Crystal	Space group	System	Method	B<sub>0</sub> [GPa]	measured
Si3N4	Fd-3m	on the lattice of Ge3N4	PBEsol	126	unstrained Si3N4 (P63/m): bulk modulus 259 GPa (single crystal, from elastic constants measured by Brillouin scattering)
CrMo<sub>3</sub>N<sub>4</sub>	P-3m1	-	PBEsol	380	-
Cu2ZrPd	P4/mmm	-	EAM (force field)	141	-
AgWO3	Pm-3m	-	MACE-MPA-0 (machine-learned potential)	172	-